Calculated properties

With HSE06, we obtain for Hf2Ge (I4/mcm) (-1% biaxial strain in the (001) plane) (remark: without LO-TO splitting) a highest optical phonon frequency at Γ of 254 1/cm.
As measured, unstrained CdSe (wurtzite, P63mc) has a zone-centre TO phonon of 166 cm⁻¹ (single crystal, A1). With r2SCAN, we obtain for cadmium(II) selenide (Fm-3m) (+2.4% biaxial strain in the (110) plane) (remark: without LO-TO splitting) a highest optical phonon frequency at Γ of 91 1/cm.
With HSE12, we obtain for delta′-niobium(III) nitride (+1.6% uniaxial strain along [0001], other dimensions held) (remark: without LO-TO splitting) a highest optical phonon frequency at Γ of 687 1/cm.
Calculations on Ta₄Cr (R-3m) with r2SCAN (remark: without LO-TO splitting) yield a highest optical phonon frequency at Γ of 228 1/cm.
Calculations on Heusler ScPd₂In (Fm-3m) with optB88-vdW (remark: without LO-TO splitting) yield a highest optical phonon frequency at Γ of 197 1/cm.
Calculations on InGa₂AsSb₂ (P3m1) (-3% biaxial strain in the (10-10) plane) with r2SCAN (remark: without LO-TO splitting) yield a highest optical phonon frequency at Γ of 232 1/cm.
With HSE06, we obtain for Ta₂Fe₂Ir₃Rh (Fmmm) (remark: without LO-TO splitting) a highest optical phonon frequency at Γ of 256 1/cm.
With r2SCAN, we obtain for Hf2ZrGa3 (Cmmm) (+2.25% biaxial strain in the (001) plane) (remark: without LO-TO splitting) a highest optical phonon frequency at Γ of 215 1/cm.
Calculations on LiZrIrGe (F-43m) with PET-MAD-S 1.6 (machine-learned potential) (remark: without LO-TO splitting) yield a highest optical phonon frequency at Γ of 360 1/cm.
With PBEsol, we obtain for PbSnSSe (R3m) (+0.8% biaxial strain in the (0001) plane) (remark: without LO-TO splitting) a highest optical phonon frequency at Γ of 222 1/cm.
Calculations on Al₂GaAs₃ (R3) with GFN1-xTB (tight binding) (remark: without LO-TO splitting) yield a highest optical phonon frequency at Γ of 337 1/cm.
With HSE06, we obtain for ZrIr2Zn (P4/mmm) (+1.5% biaxial strain in the (110) plane) (remark: without LO-TO splitting) a highest optical phonon frequency at Γ of 219 1/cm.
With r2SCAN, we obtain for CoAl₂ (Fm-3m) (remark: without LO-TO splitting) a highest optical phonon frequency at Γ of 333 1/cm.
With MACE-MPA-0 (machine-learned potential), we obtain for TiRhAl (P63/mmc) (remark: without LO-TO splitting) a highest optical phonon frequency at Γ of 323 1/cm.
Calculations on CaVZnF6 (P312) with MACE-MPA-0+D3(BJ) (machine-learned potential) (remark: without LO-TO splitting) yield a highest optical phonon frequency at Γ of 432 1/cm.
Experiment gives unstrained Ni2SiO4 (Fd-3m) a highest zone-centre phonon of 848 cm⁻¹ (Raman). With HSE06, we obtain for dinickel orthosilicate (Fd-3m) (+3% biaxial strain in the (111) plane) (remark: without LO-TO splitting) a highest optical phonon frequency at Γ of 822 1/cm.
Measurements on NaK2AlF6 (Fm-3m) find a highest zone-centre phonon of 590 cm⁻¹ (infrared band). Calculations on elpasolite NaK₂AlF₆ with r2SCAN (remark: without LO-TO splitting) yield a highest optical phonon frequency at Γ of 590 1/cm.
With LDA, we obtain for AlBiSe (P2₁/m) (-2.4% uniaxial strain along [010]) (remark: without LO-TO splitting) a highest optical phonon frequency at Γ of 394 1/cm.
Calculations on SnHfSi2O8 (Cmmm) with PBEsol (remark: without LO-TO splitting) yield a highest optical phonon frequency at Γ of 851 1/cm.
With PBEsol, we obtain for CoPt2Sn (P4/mmm) (on the lattice of RhPt2Sn) (remark: without LO-TO splitting) a highest optical phonon frequency at Γ of 182 1/cm.
With vdW-DF2, we obtain for CdHg3S2Te2 (R3m) (remark: without LO-TO splitting) a highest optical phonon frequency at Γ of 221 1/cm.
Calculations on BaCaIrAgN (Imma) (+1% biaxial strain in the (001) plane) with PET-OMat-S (machine-learned potential) (remark: without LO-TO splitting) yield a highest optical phonon frequency at Γ of 763 1/cm.
With PBEsol, we obtain for Co₂PdSi₂ (P4/mbm) (remark: without LO-TO splitting) a highest optical phonon frequency at Γ of 427 1/cm.
Calculations on La₂Sr₂S₃OCl₂ (Pm) with MACE-MPA-0 (machine-learned potential) (remark: without LO-TO splitting) yield a highest optical phonon frequency at Γ of 415 1/cm.